Computed values

Crystal & Symmetry & Method & Remark & Enthalpy of formation [eV/atom] & observed \\
\hline
GaInO$_{2}$ & P3m1 & SevenNet-0 (machine-learned potential) & - & -1.40 & - \\
AlGa$_{2}$ScO$_{6}$ & R3 & LDA & doubtful: it includes the strain energy of another functional's geometry & -2.92 & - \\
Ga$_{8}$Te$_{3}$Se$_{3}$S$_{2}$ & Pm & LDA & doubtful: it includes the strain energy of another functional's geometry & -0.46 & - \\
HfIr$_2$NbO$_8$ & C2/m & PBEsol & - & -1.99 & - \\
BaCaTiO4 & I4mm & PBEsol & - & -3.08 & - \\
HfSi$_{2}$O$_{6}$ & C222 & SevenNet-0 (machine-learned potential) & - & -3.01 & - \\
TiZrSr$_{2}$O$_{6}$ & I4/m & PBE & - & -3.34 & - \\
Hf3Nb5N8 & Pmm2 & LDA & doubtful: it includes the strain energy of another functional's geometry & -1.79 & - \\
GaAl3S6 & Cm & SevenNet-0 (machine-learned potential) & - & -0.93 & - \\
Nb$_{2}$W & P$\bar{3}$m1 & PET-OMat-S (machine-learned potential) & - & -0.02 & - \\
zirconium titanate (ZrTiO$_{4}$) & P2$_{1}$ & PBE & doubtful: it includes the strain energy of another functional's geometry & -3.15 & ZrTiO4 (Pbcn): formation enthalpy -2024.1 kJ/mol (298 K) \\
Ti$_{2}$SnHfBa$_{4}$O$_{12}$ & Amm2 & PBEsol & - & -3.07 & - \\
MoSTe & R3m & PBE+D3(BJ) & - & -0.61 & - \\
LaTaFe4Si4 & C2/m & PBE & - & -0.43 & - \\
WC-type MoN & P-6m2 & PBE+D3(BJ) & - & -0.41 & MoN (phase not stated): formation enthalpy -70 kJ/mol \\
TaHfCaSrO$_{6}$ & I$\bar{4}$ & r2SCAN & doubtful: it includes the strain energy of another functional's geometry & -3.39 & - \\
ZnSn$_{2}$CdO$_{4}$ & P4mm & r2SCAN & doubtful: it includes the strain energy of another functional's geometry & -1.21 & - \\
KScF4 & I-4m2 & SCAN & - & -3.72 & - \\
SnBaS$_{2}$ & P2$_{1}$/c & PBE & doubtful: it includes the strain energy of another functional's geometry & -1.26 & - \\
Zn$_{2}$Ca & Imma & SCAN & doubtful: it includes the strain energy of another functional's geometry & -0.35 & formation enthalpy -22.5 kcal/mol (298 K) \\
BeLiP & P4/nmm & PBE & - & -0.60 & - \\
β-HGaO$_{2}$ & Pmn2$_{1}$ & MACE-MPA-0 (machine-learned potential) & - & -1.71 & HGaO2 (Pnma): formation enthalpy -705.1 kJ/mol, or -1.827 eV/atom (powder, from solubility measurements and heat-capacity entropy) \\
In$_4$AlGaPAs$_5$ & Cm, No. 8 & PBEsol & - & -0.24 & - \\
L12 Pt$_{3}$Y & Pm$\bar{3}$m & r2SCAN+rVV10 & - & -1.07 & formation enthalpy -347.6 kJ/mol (direct synthesis calorimetry) \\
Zn$_{6}$SeS$_{2}$Te$_{3}$ & P31m & PET-OMat-S (machine-learned potential) & - & -0.57 & - \\
manganese sulfide (MnS) & R$\bar{3}$m & PET-OMat-S (machine-learned potential) & - & -0.53 & MnS (amorphous): formation enthalpy -51.1 kcal/mol (298 K, precipitated, pink) \\
NiCo$_{2}$Ag & P4mm & PBE & - & 0.19 & - \\
Cr$_{2}$Mo$_{2}$CN$_{3}$ & P$\bar{3}$m1 & MACE-MPA-0 (machine-learned potential) & - & -0.34 & - \\
MoKAsCl$_{2}$ & P$\bar{6}$m2 & r2SCAN & doubtful: it includes the strain energy of another functional's geometry & -1.00 & - \\
LiIn & R-3m & LDA & - & -0.23 & - \\
CrMoN2 & R-3m & WC & not the ground state; doubtful: it includes the strain energy of another functional's geometry & -0.40 & - \\
Ni$_{2}$La$_{3}$SrO$_{8}$ & Amm2 & PBE+U & - & -2.89 & - \\